Calculated properties

Task: estimate the GGA-PBEsol result for half-Heusler TiCoSb (F-43m).
Answer: volume 16.4 Å³/atom

Task: estimate the GGA-PBEsol result for CaNi2As2 (I4/mmm).
Answer: volume 16.1 Å³/atom

Experiment gives unstrained W (Im-3m) a volume of 15.85 Å³/atom (298 K, diffraction).
Task: estimate the GGA-PBEsol result for W (Im-3m) (-1% biaxial strain in the (111) plane).
Answer: volume 15.5 Å³/atom

Q: What does MACE-MPA-0 (machine-learned potential) give for TaAl (P4/mmm)?
A: The volume is 16.7 Å³/atom.

Measurements on WB (I41/amd) find a volume of 10.27 Å³/atom (diffraction).
Task: estimate the r²SCAN result for WB (P6̄m2).
Answer: volume 11.4 Å³/atom

Q: What does LDA give for CdCl2-type CdBr₂?
A: The volume is 27.0 Å³/atom.

Q: What does rSCAN give for zinc-blende BeSe (F4̄3m) (biaxially strained by -0.75% in the (001) plane)?
A: The volume is 17.0 Å³/atom.

Task: estimate the GGA-PBEsol result for GaBPSb (P3m1) (under 3 GPa).
Answer: volume 18.4 Å³/atom

Q: What does GGA-PBEsol give for zinc-blende BeS (F4̄3m) (uniaxial strain ∥ [111]: +1.6%)?
A: The volume is 14.4 Å³/atom.

Experimentally, unstrained Ca (Fm-3m) has a volume of 43.63 Å³/atom (299 K, diffraction).
Q: What does MEAM (force field) give for fcc Ca (Fm-3m) (+2% biaxial strain in the (111) plane)?
A: The volume is 44.5 Å³/atom.

Experiment gives NiSi2 (Fm-3m) a volume of 13.17 Å³/atom (diffraction).
Q: What does PET-OMAD-S (machine-learned potential) give for CaF2-type NiSi₂?
A: The volume is 13.1 Å³/atom.

Task: estimate the PET-OMAD-S (machine-learned potential) result for ordered Cs₀.₇₅Rb₀.₂₅I (Pm3̄m).
Answer: volume 54.0 Å³/atom

Experiment gives Lu (P63/mmc) a volume of 29.50 Å³/atom (diffraction).
Q: What does GGA-PBEsol give for Lu (P6₃/mmc)?
A: The volume is 27.5 Å³/atom.

Task: estimate the PET-OMAD-S (machine-learned potential) result for GaBSb₂ (P4̄m2).
Answer: volume 22.7 Å³/atom

As measured, CdTe (F-43m) has a volume of 34.01 Å³/atom (diffraction).
Q: What does GGA-PBE give for zinc-blende CdTe?
A: The volume is 36.3 Å³/atom.

Experimentally, unstrained ZnO (P63mc) has a volume of 11.90 Å³/atom (298 K, diffraction).
Task: estimate the RPBE result for ZnO (F4̄3m) (biaxially strained by +0.75% in the (001) plane).
Answer: volume 12.9 Å³/atom